BaIn₉Ru₂ (P6/mmm) by r2SCAN => mean atoms-in-molecules (AIM) charge on Ba 1.30 e, mean atoms-in-molecules (AIM) charge on Ru -0.88 e, mean atoms-in-molecules (AIM) charge on In 0.05 e
P₄PdSi₃ (I-42m) by r2SCAN => in-plane (ab) electron effective mass 0.32 m_e, electron effective mass along [001] 2.1 m_e
AsK₂Tl (P2₁/m) by r2SCAN+rVV10 => Vzz at the Tl nucleus 68.4 ×10²¹ V/m², Tl quadrupolar asymmetry parameter ηQ 0.29, Vzz at the As nucleus 4.12 ×10²¹ V/m², As quadrupolar asymmetry parameter ηQ 0.51, As NQCC (absolute value) 30.9 MHz, highest nuclear quadrupole resonance frequency of arsenic 16.1 MHz
Al₄Na₂O₁₆Si₄Sr (Iba2) by r2SCAN => conduction-band effective mass along b 0.48 m_e, electron effective mass along [001] 0.49 m_e, electron effective mass along [100] 0.50 m_e
KRbSSe₂V (C2/m) by r2SCAN+rVV10 => 4p-projected electron count per Rb site in the occupied bands 6.0, centre of gravity of the occupied Rb 4p states with respect to the top of the valence band -11.10 eV, 3p-projected electron count per K site in the occupied bands 6.0, centre of gravity of the occupied K 3p states with respect to the top of the valence band -13.91 eV, 3d-projected electron count per V site in the occupied bands 3.8, centre of gravity of the occupied V 3d states with respect to the top of the valence band -2.43 eV
CuF₈In₂ (C2/m) by r2SCAN => mean atomic volume 13 Å3/atom
AlCoFeNi (F-43m) by r2SCAN => density of states at the Fermi energy 0.46 per eV per atom
AlBa₂S₅Sb (Pnma) by r2SCAN+rVV10 => B/G ratio 1.72, longitudinal sound velocity vL 3.88 km/s, transverse sound velocity 2.22 km/s, mean acoustic wave velocity 2.47 km/s, T_Debye 245 K, theoretical minimum κL 0.52 W m⁻¹ K⁻¹
As₂Ba₂CuO₈ (P-1) by HSE06 => max abs(m) in Cu atomic spheres 0.74 μ_B
CsRbSe₃Te (C2/m) by r2SCAN+rVV10 => Vzz at the Cs nucleus 6.64 ×10²¹ V/m², Cs quadrupolar asymmetry parameter ηQ 0.21, Cs NQCC (absolute value) 0.550 MHz, highest nuclear quadrupole resonance frequency of cesium 0.117 MHz, Vzz at the Rb nucleus 4.58 ×10²¹ V/m², Rb quadrupolar asymmetry parameter ηQ 0.58
SmGdV2O8 (I-4m2) by r2SCAN => electron DOS effective mass 0.77 m_e, effective density of states in the conduction band at 300 K 1.7e+19 per cm³, separation between the lowest conduction band and the next one of the same spin 0.67 eV, energy distance to the bottom of the conduction band of opposite spin 0.06 eV, mh 4.6 m_e, hole DOS effective mass 6.7 m_e
Ag2CuZnCl6 (P1) by r2SCAN shifted to the HSE06 gap => RI (long-wavelength limit) 2.08, electronic contribution to the dielectric constant 4.32, n at 589 nm 1.94, optical birefringence (λ → ∞) 0.264, birefringence value (Δn) at λ = 589 nm 0.862, threshold energy for direct absorption of 1 per micrometer 1.69 eV
FrMgFeF6 (Imma) by r2SCAN+U => Vzz at the Fe nucleus 4.27 ×10²¹ V/m², Fe quadrupolar asymmetry parameter ηQ 0.11
AmSb (Fm-3m) by r2SCAN+rVV10 => Am 6d contribution to N(EF) in states per eV per Am atom 0.42, Am 5f contribution to N(EF) in states per eV per Am atom 1.32, Sb 5s contribution to N(EF) in states per eV per Sb atom 0.017, Sb 5p contribution to N(EF) in states per eV per Sb atom 0.57
CrO₃V (R-3) by r2SCAN+U => 3d-projected electron count per Cr site in the occupied bands 4.1, centre of gravity of the occupied Cr 3d states with respect to the top of the valence band -3.18 eV, 3d-projected electron count per V site in the occupied bands 3.1, centre of gravity of the occupied V 3d states with respect to the top of the valence band -2.50 eV, 2p-projected electron count per O site in the occupied bands 5.0, centre of gravity of the occupied O 2p states with respect to the top of the valence band -4.66 eV
Fe₂VY (P4/mmm) by r2SCAN => m(Y) -0.32 μ_B, m(V) -1.54 μ_B, m(Fe) 2.62 μ_B
AgAu₂La (Pmmn) by r2SCAN => volume-normalised absorption cross-section of a small spherical particle in water over 400–700 nm 26 μm²/μm³, volume-normalised absorption cross-section of a small spherical particle in water over 700–1350 nm 5.7 μm²/μm³
AgIn₂La₈ (Immm) by r2SCAN => mean Bader atomic volume of lanthanum 30.5 Å³, mean Bader atomic volume of silver 35.9 Å³, mean Bader atomic volume of indium 38.1 Å³
In₆IrSr (P4/mmm), 193Ir Mössbauer resonance by r2SCAN => Ir IS vs. Ir metal -0.39 mm/s
Co₅Hf₆Rh (C2/m) by r2SCAN => magnetization M 0.0 μB per atom
Cs₂I₈Th (C2/m) by r2SCAN+rVV10 => Vzz at the Cs nucleus -5.22 ×10²¹ V/m², Cs quadrupolar asymmetry parameter ηQ 0.08, Cs NQCC (absolute value) 0.433 MHz, highest nuclear quadrupole resonance frequency of cesium 0.093 MHz, Vzz at the Th nucleus -7.23 ×10²¹ V/m², Th quadrupolar asymmetry parameter ηQ 0.67
CoIr₆Rh (P4/mmm) by HSE06 => calculated Eg 0.0 eV
AgCu₄Er (F-43m) by r2SCAN => mean Bader atomic volume of erbium 14.5 Å³, mean Bader atomic volume of copper 13.5 Å³, mean Bader atomic volume of silver 18.7 Å³
HfMn₂ (P6₃/mmc) by r2SCAN => formation energy per atom -0.2 eV/atom; vs experimental value: formation enthalpy = -61 kJ/mol (give or take 0.021, by direct synthesis calorimetry)
KSi (I41/acd) by r2SCAN => energy above hull (E_hull) 15 meV/atom, cohesive energy per atom 2.89 eV/atom, mass density 1.85 g/cm^3
Fe₉HfTi₂ (R-3m) by r2SCAN (remark: metallic, and in good metals electrons carry most of the heat) => B/G ratio 1.70, longitudinal sound velocity vL 5.93 km/s, transverse sound velocity 3.41 km/s, mean acoustic wave velocity 3.78 km/s, T_Debye 475 K, theoretical minimum κL 1.3 W m⁻¹ K⁻¹
Ag₂AlSr (P6₃/mmc) by r2SCAN => formation energy per atom -0.3 eV/atom
Bi₂MnO₆Zn (R3) by r2SCAN+U => stiffness coefficient c15 12.1 GPa
In₆Sn₅Sr (Immm) by r2SCAN => ρ × λ (worst axis) 18.5 ×10⁻¹⁶ Ω m²
CuMoPt₆ (P4/mmm) by r2SCAN => rigidity modulus 98.1 GPa, E-modulus 262 GPa, transverse contraction ratio 0.33, mass density 18.7 g/cm^3, modulus of hydrostatic compression 264 GPa, universal anisotropy index A^U 0.27
V12IrAl3 (Pmmm) by r2SCAN => distance between nearest vanadium atoms 2.28 angstrom, minimum vanadium–iridium bond distance d_min 2.63 angstrom, minimum vanadium–aluminum bond distance d_min 2.64 angstrom
Al₄TiV₂ (I4/mmm) by r2SCAN => distance between nearest vanadium atoms 2.54 angstrom, distance between nearest aluminum atoms 2.58 angstrom, minimum titanium–aluminum bond distance d_min 2.74 angstrom